Calculated properties

r²SCAN predicts that Nb2 Rh3 Ta1 [#123] has a V/N of 16 Å³ per atom.
r2SCAN+U+rVV10 gives Cl8 Fe1 Mn3 [#12] a V/N of 23 Å³ per atom.
r²SCAN gives La2 Pd2 Rh1 Sc1 Sn3 [#38] a V/N of 22 Å³ per atom.
r2SCAN+rVV10 gives C6H9Cl3O [P21/c] a V/N of 11 Å³ per atom. Experimentally, it has a volume of 12.29 Å³/atom (178 K, diffraction).
r2SCAN+rVV10 predicts that Ga1 La3 O1 [#12] has a V/N of 29 Å³ per atom.
r²SCAN gives Ir1 Si1 V2 [#71] a V/N of 13 Å³ per atom.
r2SCAN+rVV10 predicts that C₁₇H₁₅NS [#4] has a V/N of 10 Å³ per atom.
r²SCAN gives Ba1 Gd1 Li1 S3 [#12] a V/N of 25 Å³ per atom.
r²SCAN predicts that Cu1 Ga1 Mg2 S4 [#121] has a V/N of 21 Å³ per atom.
r2SCAN+rVV10 predicts that B2 europium telluride has a V/N of 31 Å³ per atom. In experiments on EuTe (Fm-3m), the volume is 35.68 Å³/atom (diffraction).
r²SCAN gives ZrPd5Au2 [Pbam] a V/N of 16 Å³ per atom.
r2SCAN+U predicts that Cu2 O5 Pr2 [#55] has a V/N of 12 Å³ per atom.